GeSi4 (space group R3m); PET-OMAD-S (machine-learned potential); volume 20.5 Å³ per atom
orthorhombic Nb$_{3}$HfO$_{8}$ (space group C222); DFT (PBEsol); volume 12.2 Å³ per atom
ilmenite-type MnSnO$_{3}$, (0001)-plane biaxial strain: +1.5%; rigid-ion Morse (force field); volume 12.4 Å³ per atom [expt.: unstrained MnSnO3 (R-3): volume = 12.02 Å³/atom (diffraction)]
cubic Ce$_{3}$Ga (space group Pm$\bar{3}$m); SevenNet-l3i5 (machine-learned potential); volume 25.2 Å³ per atom
monoclinic Ge$_{2}$In$_{2}$STe$_{4}$ (space group Cm), under an applied pressure of 4 GPa; DFT-LDA; volume 24.8 Å³ per atom
rhombohedral ordered HgS$_{0.4}$Se$_{0.4}$Te$_{0.2}$ (space group R3m); DFT-LDA; volume 27.9 Å³ per atom
orthorhombic CdPbS$_{2}$ (space group Pmmn); DFT (PBEsol); volume 22.7 Å³ per atom
trigonal ordered Si$_{0.5}$Ge$_{0.5}$ (space group P3m1), (0001)-plane biaxial strain: +2.4%; DFT-LDA; volume 21.6 Å³ per atom
K2PbIF6 (space group Fm-3m); PET-MAD-S 1.6 (machine-learned potential); volume 24.5 Å³ per atom
orthorhombic W$_{3}$Al (space group Immm), +2.4% [001] uniaxial strain; DFT (PBE); volume 16.0 Å³ per atom
trigonal ordered Hg$_{0.5}$Zn$_{0.5}$S$_{0.75}$Se$_{0.25}$ (space group P3m1); DFT (r2SCAN); volume 23.5 Å³ per atom
InGaNAs (space group R3m); PET-OMat-S (machine-learned potential); volume 19.7 Å³ per atom
orthorhombic ReCoB (space group Pnma); DFT (PBE); volume 10.0 Å³ per atom [expt.: volume = 9.94 Å³/atom (diffraction)]
tetragonal B$_{4}$SbAs$_{2}$P (space group P$\bar{4}$2m); PET-OMat-S (machine-learned potential); volume 14.4 Å³ per atom
tetragonal Fe$_{3}$CoPtNi (space group P4mm); EAM (force field) (remark: doubtful: it relaxed to a cell whose proportions differ from the given one's by over 8%); volume 11.6 Å³ per atom
trigonal ordered Sn$_{0.125}$Si$_{0.375}$Ge$_{0.5}$ (space group P3m1); GFN1-xTB (tight binding); volume 24.3 Å³ per atom